{"formula": "HfPd5Cu2(100) surface", "sg": "I4/mmm", "case": "10.0 Å thin film", "xc": "HSE06", "theoretical E_gap [eV]": 0.00}
{"formula": "Pt5Au(110) surface", "sg": "P4/mmm", "case": "5.9 Å thin film", "xc": "HSE06", "theoretical E_gap [eV]": 0.00}
{"formula": "NbMoSiGe3", "sg": "Amm2", "xc": "r2SCAN", "theoretical E_gap [eV]": 0.00}
{"formula": "HfPtGe", "sg": "P-62m", "xc": "r2SCAN", "theoretical E_gap [eV]": 0.00}
{"formula": "Ta3Mo", "sg": "Fm-3m", "xc": "PBEsol", "theoretical E_gap [eV]": 0.00}
{"formula": "AuZn5", "sg": "P-62m", "xc": "vdW-DF-C09", "theoretical E_gap [eV]": 0.00}
{"formula": "AgSn4", "sg": "P4/nbm", "case": "(101) surface, 6.6 Å film", "xc": "PBEsol", "theoretical E_gap [eV]": 0.00}
{"formula": "TaNbVGe2", "sg": "Pmc21", "xc": "r2SCAN", "theoretical E_gap [eV]": 0.00}
{"formula": "BaAu2Sn", "sg": "R-3m", "xc": "HSE06", "theoretical E_gap [eV]": 0.00}
{"formula": "BeHg3S4(100) surface", "sg": "I-42m", "case": "14.0 Å thin film", "xc": "HSE06", "theoretical E_gap [eV]": 1.47}
{"formula": "LaZn2As2(10-11) surface", "sg": "P-3m1", "case": "9.7 Å thin film", "xc": "HSEsol", "theoretical E_gap [eV]": 0.00}
{"formula": "HfTaS3Se", "sg": "Pm", "case": "sheet, 2 layers", "xc": "rVV10", "theoretical E_gap [eV]": 0.00}
{"formula": "Cs2Na2Mg3CdSb4", "sg": "Cm", "xc": "r2SCAN", "theoretical E_gap [eV]": 0.91}
{"formula": "YRhAl4Ge2(11-20) surface", "sg": "R-3m", "case": "6.1 Å thin film", "xc": "HSEsol", "theoretical E_gap [eV]": 0.00}
{"formula": "BeZnHg3Te5", "sg": "Pm", "xc": "HSE06", "theoretical E_gap [eV]": 0.78}
{"formula": "Ir3PtAl4(110) surface", "sg": "P4/mmm", "case": "8.2 Å thin film", "xc": "HISS", "theoretical E_gap [eV]": 0.00}
{"formula": "Zr4SO3H4Br4", "sg": "R3m", "xc": "HSE06+D3", "theoretical E_gap [eV]": 3.93}
{"formula": "Zr2SSe3", "sg": "Pmn21", "case": "2D sheet, number of layers: 2", "xc": "LDA", "theoretical E_gap [eV]": 0.37}
{"formula": "Pd2NiSn4", "sg": "R-3m", "case": "(10-11) surface, 14.4 Å film", "xc": "HSE06", "theoretical E_gap [eV]": 0.00}
{"formula": "CdZnSSe(100) surface", "sg": "Pmn21", "case": "8.1 Å thin film", "expt.": "Cd0.5Zn0.5S0.5Se0.5 (wurtzite, P63mc): band gap 2.45 eV (film, 300 K, optical transmission)", "xc": "HSE06", "theoretical E_gap [eV]": 2.91}
{"formula": "Pb2Ca2SbBiS", "sg": "I4mm", "xc": "r2SCAN", "theoretical E_gap [eV]": 0.89}
{"formula": "SrTiN2(100) surface", "sg": "P4/nmm", "case": "9.6 Å thin film", "expt.": "bulk SrTiN2 (P4/nmm): band gap 1.63 eV (polycrystal, optical absorption edge)", "xc": "HSE06", "theoretical E_gap [eV]": 2.56}
{"formula": "Cu3Sn", "case": "film, in (111) orientation,, about 9 Å thick, with platinum in place of the outermost tin", "xc": "HSE06", "theoretical E_gap [eV]": 0.00}
{"formula": "Ta2TiVFe2", "sg": "C2/m", "xc": "HISS", "theoretical E_gap [eV]": 0.00}